DFT results

formula & symmetry & case & functional & result & expt. \\
\hline
LaNaO$_2$ & R$\bar{3}$m & in the LaCuO$_2$ lattice & DD-r²SCANH & theoretical E$_g$ (direct) 3.883 eV & - \\
RbKMgO$_2$ & I4mm & - & PBEsol+U & theoretical E$_g$ (direct) 0.953 eV & - \\
InVO4 & Cmcm & +1.6% uniaxial strain along [100], other dimensions held & GGA-PBEsol & theoretical E$_g$ (direct) 3.091 eV & - \\
Ga$_2$AlP$_2$Sb & I$\bar{4}$m2 & external pressure of 3 GPa & r²SCAN & theoretical E$_g$ (direct) 0.885 eV & - \\
Na2CuAs & Cmcm & +1% uniaxial strain along [001] & HSE & theoretical E$_g$ (direct) 1.338 eV; elastic strain energy 0.296 meV/atom; applied uniaxial stress (σ > 0 for tension) 0.443 GPa & - \\
LuO2 & C2/m & - & PBEsol+D3(BJ) & theoretical E$_g$ (direct) 3.659 eV & - \\
InScGe$_2$O$_7$ & C2 & - & r²SCANh & theoretical E$_g$ (direct) 4.540 eV & - \\
Be$_2$GeSiP$_4$ & I$\bar{4}$ & - & GW (G₀W₀@r²SCAN) & theoretical E$_g$ (direct) 2.070 eV & - \\
Rb$_2$PbCd$_2$Te$_4$ & C2/m & - & HSE & theoretical E$_g$ (direct) 2.065 eV & - \\
RbTlCuAuI$_4$ & C2 & -0.5% axial strain in the [100] direction & WC & theoretical E$_g$ (direct) 2.554 eV & - \\
ScGaAl$_2$N$_4$ & Cmmm & (100) in-plane biaxial strain of +1% & WC & theoretical E$_g$ (direct) 2.191 eV & - \\
rutile stannic oxide & - & +1.2% axial strain in the [100] direction & GGA-PBEsol & theoretical E$_g$ (direct) 0.907 eV & unstrained SnO2 (P42/mnm): band gap = 3.6 eV (bulk) \\
SrCa$_3$S$_4$ & P4/mmm & -0.75% axial strain in the [110] direction & DD-r²SCANH & theoretical E$_g$ (direct) 4.168 eV & - \\
CaPbC$_4$N$_4$S$_4$ & C2 & - & DSH & theoretical E$_g$ (direct) 4.901 eV & - \\
Ag$_2$InGaTe$_4$ & I$\bar{4}$ & - & GLLB-SC & theoretical E$_g$ (direct) 0.742 eV & AgGa0.5In0.5Te2 (alloy, I-42d): band gap = 1.16 eV (film, 295 K, optical absorption edge) \\
Mg$_6$SnO$_8$ & Fm$\bar{3}$m & - & HSE & theoretical E$_g$ (direct) 5.572 eV & - \\